With PBEsol, we obtain for Mg3RhGa2 (Immm) an average volume per atom of 17.7 Å3/atom.
Calculations on InPS2Se2 (P1) with PBEsol yield an average volume per atom of 25.6 Å3/atom.
With r²SCAN, we obtain for Ta4CO3 (Pm-3m) an average volume per atom of 11.1 Å3/atom.
Calculations on CuAgIn4 (P4/mmm) with r²SCAN yield an average volume per atom of 22.4 Å3/atom.
With LDA, we obtain for indium (Cmcm) an average volume per atom of 24.5 Å3/atom. When In (I4/mmm) is measured, the volume is 26.02 Å³/atom (diffraction).
With r²SCAN, we obtain for wurtsalt ZnZrN2 (P3m1) an average volume per atom of 12.3 Å3/atom.
Calculations on Rh2PdAuNi4Ge4 (I4mm) (+1.6% biaxial strain in the (001) plane) with r²SCAN+SOC yield an average volume per atom of 13.7 Å3/atom.
With CHGNet 0.3.0 (machine-learned potential), we obtain for PbSnTe2 (R3m) (-2.4% uniaxial strain along [1-100]) an average volume per atom of 34.3 Å3/atom.
With HSE06, we obtain for Ta2Nb2Ru (I4/mmm) an average volume per atom of 16.8 Å3/atom.
Calculations on SrCa4CdSe6 (C2/m) with PET-OMat-S (machine-learned potential) yield an average volume per atom of 26.9 Å3/atom.
With r²SCAN+D3(BJ), we obtain for IO2F (Cc) (remark: doubtful: it relaxed to a cell whose proportions differ from the given one's by over 8%) an average volume per atom of 15.6 Å3/atom.
Calculations on HfZrIn (P4/nmm) (-3.6% biaxial strain in the (110) plane) with PET-OMat-S (machine-learned potential) yield an average volume per atom of 22.1 Å3/atom.
With LDA, we obtain for WC-type molybdenum mononitride (P-6m2) an average volume per atom of 9.7 Å3/atom. Experimentally, MoN (P63mc) has a volume of 10.01 Å³/atom (diffraction).
With optB88-vdW, we obtain for cobalt disilicide (I4/mcm) (at 1.5 GPa) an average volume per atom of 12.2 Å3/atom. Measurements on CoSi2 (Fm-3m) at ambient pressure find a volume of 12.87 Å³/atom (diffraction).
With r²SCAN, we obtain for MgCuAs (P4/nmm) an average volume per atom of 16.4 Å3/atom. In the lab, it shows a volume of 16.31 Å³/atom (diffraction).
With r²SCAN+D3(BJ), we obtain for TeSe2 (C2) an average volume per atom of 29.0 Å3/atom.